PET-OMat-S (machine-learned potential) run on C2NbSi in P6_3mc, hexagonal finished: mean atomic volume = 12.5 Å3/atom
PBEsol+D3 run on scheelite-type IKO4 finished: mean atomic volume = 16.6 Å3/atom [lab value: volume = 17.49 Å³/atom (diffraction)]
PW91 run on SSeSn2 in P4/mmm, tetragonal finished: mean atomic volume = 27.1 Å3/atom
PBEsol run on W4GaAlC2 in P-6m2 finished: mean atomic volume = 13.1 Å3/atom
r²SCAN run on SnO2 in P6222 finished: mean atomic volume = 22.7 Å3/atom [lab value: SnO2 (P42/mnm): volume = 11.91 Å³/atom (diffraction)]
PBEsol run on Ge2HfO8Zr in I-4m2, tetragonal finished: mean atomic volume = 11.7 Å3/atom
LDA run on Y2Pt2O7 in Fd-3m finished: mean atomic volume = 11.5 Å3/atom
PBEsol run on rhenium nickel germanide (ReNiGe) in F-43m, cubic finished: mean atomic volume = 14.5 Å3/atom
PBEsol run on hafnium titanium carbide (HfTiC2) in Pmmn, orthorhombic finished: mean atomic volume = 11.1 Å3/atom
PBEsol run on 21R-CSi, uniaxially strained by -0.75% along [1-100] finished: mean atomic volume = 10.3 Å3/atom [lab value: unstrained CSi (P3m1): volume = 10.34 Å³/atom (diffraction)]
PBE run on TiO2 in P3121, -0.5% uniaxial strain along [11-20] finished: mean atomic volume = 20.1 Å3/atom [lab value: unstrained TiO2 (P42/mnm): volume = 10.41 Å³/atom (diffraction)]
PBEsol run on GePt3Si3Zr in Pm, monoclinic, under 8 GPa pressure finished: mean atomic volume = 15.0 Å3/atom
PBEsol run on Tl4AsF in R-3m, +1% uniaxial strain along [11-20] finished: mean atomic volume = 25.5 Å3/atom
PET-OMAD-S (machine-learned potential) run on intermetallic CaPb3 in Pm-3m, cubic finished: mean atomic volume = 28.7 Å3/atom [lab value: volume = 29.25 Å³/atom (diffraction)]
PBE run on zirconium tungsten nitride (ZrWN2) in P-6, hexagonal, (10-10) plane strained biaxially by -1% finished: mean atomic volume = 11.7 Å3/atom
PBEsol run on AsPZn3 in Cmme, orthorhombic, under 4 GPa pressure finished: mean atomic volume = 17.9 Å3/atom